Computed values

HSE06 hybrid DFT predicts that IrGa<sub>23</sub>In<sub>8</sub>O<sub>48</sub> (P1) has a calculated E<sub>g</sub> (with SOC) of 1.58 eV.
r2SCANh predicts that In<sub>31</sub>GdO<sub>48</sub> (R-3) (remark: the magnetic order is undecided) has a net magnetization of 0.1 Bohr magnetons per atom.
r2SCAN meta-GGA predicts that Ag<sub>2</sub>Y<sub>7</sub>CaGeSi<sub>6</sub>As<sub>3</sub> (R3m) has a cell volume per atom of 22 Å^3/atom.
r2SCAN+rVV10 gives disilicon trioxide (R-3) a cell volume per atom of 15 Å^3/atom.
r2SCAN meta-GGA gives TiAlLaBaO<sub>6</sub> (F-43m) a cell volume per atom of 12 Å^3/atom.
HSE06 hybrid DFT predicts that BaAl2Ir2O7 (P63/m) has an E<sub>f</sub> of -2.0 eV per atom.
r2SCAN+rVV10 predicts that Mo<sub>3</sub>As<sub>5</sub>Te<sub>2</sub> (I4/mmm) has a cell volume per atom of 19 Å^3/atom.
r2SCAN meta-GGA predicts that the neutral N vacancy in Mo<sub>7</sub>Li<sub>5</sub>N<sub>12</sub> (Pm) (N-rich chemical potentials) has a defect formation enthalpy ΔH<sub>f</sub> of 1.3 eV.
r2SCAN+U predicts that CrNi<sub>16</sub>Si<sub>7</sub>O<sub>32</sub> (Cm) has a net magnetization of 0.0 Bohr magnetons per atom.
r2SCAN meta-GGA predicts that MnHfSi (Pnma) has an elastic shear modulus of 105 GPa and a Young's modulus of elasticity of 251 GPa.
r2SCAN meta-GGA predicts that Mg4NiO5 (Fdd2) has an E<sub>f</sub> of -2.5 eV per atom.
HSE06 hybrid DFT gives rhombohedral perovskite praseodymium orthoaluminate (remark: 4f levels left out) a calculated minimum direct band gap of 5.50 eV.
r2SCAN meta-GGA predicts that TaMgYSrO<sub>6</sub> (P2<sub>1</sub>) has a mass per unit volume of 6.49 g/cm^3, an energy relative to the most stable decomposition products of 18 meV/atom and an E<sub>coh</sub> of 6.66 eV per atom.
r2SCAN meta-GGA predicts that W3B2C2 (P63/mmc) has an E<sub>f</sub> of -0.2 eV per atom.
r2SCAN meta-GGA predicts that TiLaBaN<sub>3</sub> (P2<sub>1</sub>/c) has a net magnetization of 0.0 Bohr magnetons per atom.
r2SCAN meta-GGA predicts that the (100) facet of TaLiTeO<sub>6</sub> (P4<sub>2</sub>nm) has a surface energy per unit area of 1.2 J/m^2.
HSEsol predicts that Pb7PdAl16Se16S16 (P2) has a calculated band-gap energy of 1.9 eV.
In the lab, CaV2O6 (C2/m) shows a bulk modulus of 49.1 GPa (powder, high-pressure synchrotron X-ray diffraction). r2SCAN+rVV10 predicts that calcium metavanadate (I4/mmm) has a bulk modulus B<sub>0</sub> of 61 GPa.
r2SCAN meta-GGA predicts that MgRuP (Pnma) has an E<sub>f</sub> of -0.7 eV per atom.
r2SCAN+rVV10 gives SrPdS<sub>2</sub>O<sub>6</sub> (P-1) a net magnetization of 0.0 Bohr magnetons per atom.
r2SCAN meta-GGA predicts that Sn<sub>2</sub>Cu<sub>3</sub>Ir<sub>2</sub>Hf<sub>4</sub>ScGe<sub>3</sub> (C2) has an elastic shear modulus of 69 GPa and a Young's modulus of elasticity of 176 GPa.
r2SCAN+rVV10 predicts that the (110) surface of Tb5Ag2Sb (Fmmm) has a surface energy per unit area of 1.2 J/m^2.
r2SCAN meta-GGA predicts that Mn<sub>3</sub>Li<sub>3</sub>O<sub>8</sub> (Pmna) has an E<sub>f</sub> of -2.1 eV per atom.
r2SCAN meta-GGA gives CaTa2Re2Ru45Os6 (P-6m2) a net magnetization of 0.0 Bohr magnetons per atom.
r2SCAN meta-GGA gives Ga<sub>2</sub>Mo (Fddd) a cell volume per atom of 15 Å^3/atom.
r2SCAN meta-GGA predicts that In<sub>4</sub>Au<sub>11</sub>AgPd<sub>20</sub>Ti<sub>4</sub> (P-1) has a mass per unit volume of 13.06 g/cm^3, an energy relative to the most stable decomposition products of 28 meV/atom, an E<sub>coh</sub> of 4.21 eV per atom and a D(E<sub>F</sub>) of 0.24 per eV per atom.
r2SCAN meta-GGA predicts that Mo<sub>2</sub>P<sub>3</sub> (P-6m2) has a mass per unit volume of 6.07 g/cm^3, an energy relative to the most stable decomposition products of 10 meV/atom, an E<sub>coh</sub> of 4.89 eV per atom and a D(E<sub>F</sub>) of 0.18 per eV per atom.
r2SCAN+rVV10 predicts that Sn<sub>2</sub>InTe<sub>2</sub>I (Cmcm) has a mass per unit volume of 6.14 g/cm^3, an energy relative to the most stable decomposition products of 43 meV/atom and an E<sub>coh</sub> of 3.00 eV per atom.
r2SCAN+D4 gives YSc3Hf5Ge8Se24 (Cm) an area-normalized exfoliation energy of 34.9 meV/Å^2 and an exfoliation energy per unit area without the van der Waals term of 23.4 meV/Å^2.
r2SCAN meta-GGA predicts that FeCu<sub>2</sub>SiS<sub>4</sub> (Pmn2<sub>1</sub>) has a net magnetization of 0.0 Bohr magnetons per atom.
Experiment gives CaTa2O6 (Pnma) a volume of 12.41 Å³/atom (diffraction). r2SCANh gives cubic calcium metatantalate a cell volume per atom of 13 Å^3/atom.
r2SCAN+rVV10 gives the (301) facet of GaCuTeSe (I2<sub>1</sub>2<sub>1</sub>2<sub>1</sub>) a surface energy per unit area of 0.6 J/m^2.